We ran r2SCAN on Cd₂Mg₂RbKCs₂Sb₄ [Fmm2] (uniaxial strain ∥ [100]: +1.2%) and found that its CBM effective mass is 0.18 m_0. We ran MS-B86bl on Hg₃Pd₄Ta₂ [C2/m] and found that its formation energy per atom is -0.1 eV/atom. When Mo₂SSe₃ [P3m1] (+1.5% isotropic strain within the (0001) plane) is calculated with r²SCAN+D3(BJ), the out-of-plane strain ε⊥ for the (0001) orientation is -0.609 %. We ran rev-vdW-DF2 on TiZrS₄ [P2/m] (+3% isotropic strain within the (100) plane) and found that its total energy per atom referenced to zero strain is 17.89 meV per atom and its mean in-plane normal stress in the tension-positive convention is 4.410 GPa. When CdBe7S5Se3 [P3m1] is calculated with r²SCAN+rVV10, the volume per atom is 17 Å^3/atom. We ran rVV10 on Bi2GaSbTe6 [P1] (remark: doubtful: the gap is so narrow that the bands may be inverted) and found that its mh* (harmonic average over directions) is 0.179 m_0. We ran r2SCAN on GaAlBe₂Si₂N₆ [P1] and found that its volume per atom is 9 Å^3/atom. When L10 IrNb is calculated with HSE12s, the volume per atom is 16 Å^3/atom. In experiments on IrNb (P4/mmm), the volume is 15.67 Å³/atom (diffraction). We ran GFN1-xTB (tight binding) on PtSnTi₂S₈ [P3m1] (-2.4% biaxial strain parallel to (0001), zero out-of-plane strain) (remark: doubtful: it relaxed to a cell whose proportions differ from the given one's by over 8%) and found that its total energy per atom referenced to zero strain is 9.334 meV per atom and its mean in-plane normal stress in the tension-positive convention is -3.872 GPa. When Au7Mn2 [P-31m] is calculated with PBEsol (remark: not the ground state), the compression modulus is 153 GPa. We ran TM on Ag₅HfMg₄ [P4/mmm] and found that its reflectance (589 nm) is 62.84 %, its refractive index at a wavelength of 589 nm is 2.366, its imaginary part of the refractive index at 589 nm is 3.761, its refractive index at a wavelength of 193 nm is 0.853 and its imaginary part of the refractive index at 193 nm is 1.386. When AuCu₅Co₄Hf₆ [Amm2] (uniaxial strain ∥ [001]: -2.4%) is calculated with optB88-vdW, the average DOS within approximately ±0.4 eV of the Fermi level is 0.740 states/eV per atom. We ran r2SCAN on Hf₂Ti₃W₂N₇ [R3m] and found that its volume per atom is 10 Å^3/atom. When GaIrRuCr [R3m] (uniaxial strain ∥ [11̄00]: -1%) is calculated with r2SCAN, the net spin moment is 0.0 Bohr magnetons per atom. We ran HSE06 on CuAu-I-type MnPt (remark: doubtful: the run may have ended in a false, metastable or unconverged electronic or spin state) and found that its average DOS within approximately ±0.4 eV of the Fermi level is 0.245 states/eV per atom and its largest atomic spin magnetic moment is 4.410 μB. Experiment gives it an ordered moment of 4.3 μB (for Mn, neutron diffraction). When C₁₆H₈F₆O₆S₂ [P1̄] is calculated with HSE06+D3, the volume per atom is 11 Å^3/atom. Measurements on it find a volume of 11.34 Å³/atom (100 K, diffraction). We ran r2SCAN on Sc5Ga3N8 [P2/m] and found that its theoretical direct band gap is 1.439 eV. When SnPdCu₄ [C2] is calculated with PBEsol, the volume per atom is 13 Å^3/atom. We ran r2SCAN on ScPt6Ag [P4/mmm] and found that its C33 is 301.2 GPa, its C44 is 93.65 GPa, its VRH Poisson's ratio is 0.338, its speed of sound (longitudinal, polycrystalline) is 4.299 km/s, its transverse elastic wave velocity in the polycrystal is 2.127 km/s and its Debye temperature from elastic constants is 283.8 K. We ran RPA@PBEsol on Co₂V [Fd3̄m] (remark: doubtful: it includes the strain energy of another functional's geometry) and found that its formation energy per atom is 0.1 eV/atom. When HfGd₃O [P4̄m2] is calculated with r2SCAN, the transverse elastic wave velocity in the polycrystal is 2.115 km/s and the Debye temperature from elastic constants is 244.5 K. When C₆H₂B₂Cl₂O₄ [P1̄] (P = 6 GPa) is calculated with HSE06+D3, the lowest q = 0 optical phonon frequency ν_opt (minus sign if imaginary) is 103.6 cm^-1. We ran OFR2 on Mn₂Nb₅Ta₅ [Pmm2] (Pmm2 ordering, 34% unlike pairs) (remark: doubtful: it includes the strain energy of another functional's geometry) and found that its formation energy per atom is 0.0 eV/atom. We ran r2SCAN on HfCo₂Si₂ [I4/mmm] (uniaxial strain ∥ [110]: +1%) and found that its volume per atom is 13 Å^3/atom. When SnInCo₂Ir₂Hf₂ [P4̄m2] (at the lattice parameters of Hf₂Ir₂Co₂ZnIn) is calculated with PBEsol, the average DOS within approximately ±0.2 eV of the Fermi level is 0.533 states/eV per atom, the spin polarization near the Fermi level is 1.29 % and the largest atomic spin magnetic moment is 1.137 μB. When Ru₃W₂Ta₃ [Imm2] is calculated with r2SCAN, the average DOS within approximately ±0.2 eV of the Fermi level is 0.932 states/eV per atom. When chalcopyrite CuGaSe2 [I-42d] (-1.6% biaxial strain in the (110) plane) is calculated with PBEsol, the volume per atom is 21 Å^3/atom. Experiment gives unstrained CuGaSe2 (I-42d) a volume of 21.76 Å³/atom (293 K, diffraction). When Pt3Ir2Al [Cmmm] is calculated with r2SCAN, the volume per atom is 15 Å^3/atom. When C₁₆H₂₄B₂P₂ [P1̄] (P = 0.5 GPa) is calculated with r²SCAN+D3(BJ), the lattice constant a is 6.597 Å, the lattice parameter b is 7.477 Å, the unit-cell parameter c is 8.802 Å, the ρ is 1.269 g/cm3, the mean nearest-neighbour (NN) spacing is 1.155 Å and the minimum first-shell coordination distance d_min of P is 1.801 Å. Experimentally, C16H24B2P2 (P-1) has a = 6.761, b = 7.616, c = 9.075 Å (single crystal, 99 K, single-crystal X-ray diffraction, on the paper's own axes). We ran TM on SnGeSe₂ [C2/m] (uniaxial strain ∥ [0001]: -2%) and found that its total energy per atom referenced to zero strain is 1.649 meV per atom and its uniaxial stress (+ tensile, − compressive) is -1.162 GPa. When AlZnCoBa [R3m] is calculated with HSE06, the theoretical energy band gap is 0.0 eV. When Cd₃Mg₃SSe₅ [P3m1] is calculated with r2SCAN, the volume per atom is 27 Å^3/atom.